Computed values

compound & symmetry & system & theory & remark & result & experiment \\
\hline
orthorhombic Bi$_2$TeO$_6$ & No. 41 & biaxial ε$_∥$ = +0.75%, (001) plane & PBEsol & - & mean electron mass 0.46 electron masses & - \\
triclinic GaCuCl$_3$Br & No. 1 & - & PBEsol & - & volume 26 Å³ per atom & - \\
orthorhombic GaScRbF$_7$ & No. 38 & ε = +2.4% along [001], all other strain components zero & HSE06 & - & theoretical smallest direct gap 6.977 eV; energy relative to the unstrained cell 1.926 meV/atom; uniaxial stress, positive in tension 2.335 GPa & - \\
Mg3HgTeSe3 & Ima2 & - & HSE06 & - & volume 29 Å³ per atom & - \\
monoclinic barium acetylide & No. 15 & - & r2SCAN & - & theoretical smallest direct gap 2.442 eV & - \\
ZrMo2S8 & P-3m1 & - & HSE06+D3(BJ) & - & energy of formation -0.5 eV per atom & - \\
Ca2AuO2I & R-3m & +1.5% biaxial strain in the (10-10) plane, other dimensions held & PET-MAD-S 1.6+D3(BJ) (machine-learned potential) & - & energy relative to the unstrained cell 3.993 meV/atom; mean in-plane stress, positive in tension 1.951 GPa & - \\
orthorhombic Co$_5$Fe$_3$ & No. 47 & - & MACE-MPA-0 (machine-learned potential) & without LO-TO splitting & top optical phonon 267 cm⁻¹ & - \\
rhombohedral Ni$_3$CoFe & No. 160 & pressure: 16 GPa & PBEsol & - & net moment 1.1 μB per atom & - \\
PdNi & Cmcm & no spin & r2SCAN & - & volume 13 Å³ per atom & - \\
ScCoBC & Pmm2 & - & AM05 & - & density of states within about 0.4 eV of the Fermi level 0.576 states/eV per atom & - \\
KIrF6 & R-3m & - & SevenNet-0 (machine-learned potential) & - & lowest optical phonon at the zone centre (negative if imaginary) -41.91 cm⁻¹ & - \\
trigonal Cu$_3$NiBa$_2$Si$_2$ & No. 156 & - & MACE-MPA-0 (machine-learned potential) & without LO-TO splitting & top optical phonon 302 cm⁻¹ & - \\
Mg2ZnCdO4 & P1 & P1 order & B1WC & - & onset of strong absorption (10 per μm) 4.337 eV; reflectance at 589 nm 10.15 %; refractive index at 589 nm 1.935; extinction coefficient at 589 nm 0.000; refractive index at 193 nm 2.132; extinction coefficient at 193 nm 0.516 & - \\
ilmenite-type calcium tin oxide & - & -4.5% biaxial strain parallel to (0001), zero out-of-plane strain & CHGNet 0.3.0 (machine-learned potential) & - & energy relative to the unstrained cell 52.31 meV/atom; mean in-plane stress, positive in tension -15.55 GPa & - \\
EuNi4Sb2 & I4/mcm & - & PBEsol & - & bulk modulus 131 GPa & - \\
orthorhombic Cu$_3$AsSe$_4$ & No. 38 & - & HSE06 & - & theoretical band gap 0.0 eV & Cu3AsSe4 (I-42m): band gap 0.88 eV (298 K) \\
monoclinic Al$_2$Ga$_2$AsSb$_3$ & No. 5 & - & PBEsol & - & hole mass (harmonic mean over directions) 0.117 m_e; shear modulus (Hill average) 32.16 GPa; Young's modulus (Hill average) 81.14 GPa; Poisson's ratio (Hill average) 0.261; Vickers hardness (empirical estimate) 4.857 GPa & - \\
C10Br8N2 & P21/c & at 2 GPa & optPBE-vdW & - & volume 19 Å³ per atom & - \\
cubic Sc$_4$GeTe$_3$ & No. 221 & - & PBEsol & - & density of states within about 0.2 eV of the Fermi level 0.448 states/eV per atom; shear modulus (Hill average) 40.35 GPa; Young's modulus (Hill average) 102.6 GPa; elastic constant C11 183.8 GPa; elastic constant C12 20.46 GPa; elastic constant C44 24.11 GPa & - \\
cubic lithium orthovanadate & No. 217 & - & HSE06 & - & theoretical smallest direct gap 4.168 eV; shear modulus (Hill average) 69.08 GPa; Young's modulus (Hill average) 166.6 GPa; elastic constant C11 146.7 GPa; elastic constant C12 68.30 GPa; elastic constant C44 101.0 GPa & Li3VO4 (Pmn21): optical gap 3.87 eV (single crystal, UV-visible transmission edge) \\
monoclinic C$_4$H$_7$BrINS$_2$ & No. 9 & - & r²SCAN+D3(BJ) & doubtful & mean electron mass 5.50 electron masses & - \\
orthorhombic Sn$_2$Au$_5$Pd$_3$Sr$_4$Ge$_6$ & No. 42 & - & r2SCAN & - & energy of formation -0.6 eV per atom & - \\
trigonal TaLaSbO$_6$ & No. 149 & - & vdW-DF-cx & - & density of states within about 0.2 eV of the Fermi level 0.485 states/eV per atom & - \\
orthorhombic tantala & No. 62 & - & HSE06 & - & theoretical band gap 4.2 eV & Ta2O5 (phase not stated): band gap 4.0 eV (approximate) \\
rhombohedral SbGaBr$_6$ & No. 148 & - & SevenNet-0 (machine-learned potential) & - & lowest optical phonon at the zone centre (negative if imaginary) -27.67 cm⁻¹ & - \\
rhombohedral La$_2$MgTe$_4$ & No. 166 & - & r²SCAN+D3(BJ) & - & hole mass (harmonic mean over directions) 0.812 m_e; shear modulus (Hill average) 12.56 GPa; Young's modulus (Hill average) 32.57 GPa; elastic constant C11 55.90 GPa; elastic constant C12 19.96 GPa & - \\
orthorhombic BiInAgCo & No. 31 & -2.25% strain applied along the [100] axis & r2SCAN & - & volume 20 Å³ per atom & - \\
BaTiP2 & Cmcm & - & OFR2 & - & volume 24 Å³ per atom & - \\
Gd2NiZn3 & Pmm2 & - & PBEsol & - & lattice constant a 3.471 Å; lattice constant b 4.343 Å; lattice constant c 7.511 Å; density 8.350 g/cm³; mean distance to the nearest neighbour 2.636 Å; shortest distance from Ni to its first shell of neighbours 2.494 Å & - \\
tetragonal TlNi$_3$Y$_2$Ge$_4$ & No. 115 & - & r2SCAN & - & energy of formation -0.5 eV per atom & - \\
AuNiIn2 & P3m1 & - & PBEsol & - & density of states within about 0.2 eV of the Fermi level 0.496 states/eV per atom; mean Fermi velocity 5.585 10⁵ m/s & - \\